fcc cobalt by PBEsol+SOC -> density of states within about 0.4 eV of the Fermi energy 1.149 states/eV per atom, largest local spin magnetic moment μ_spin 1.660 μB, max. abs. orbital moment on a single atom 0.076 μB [experimental value: Co (cubic close-packed (fcc), nanocrystalline, Fm-3m): ordered moment = 1.8 μB (film, 21.6 nm, for Co, 300 K, SQUID magnetometry)]
SnGe4SiN8 [F-43m], substitutional Ga impurity at the Ge site, 6.25% Ga doping by GGA-PBEsol -> calculated largest spacing between adjacent energy levels near the Fermi level 1.847 eV, calculated HOMO-LUMO gap 0.000 eV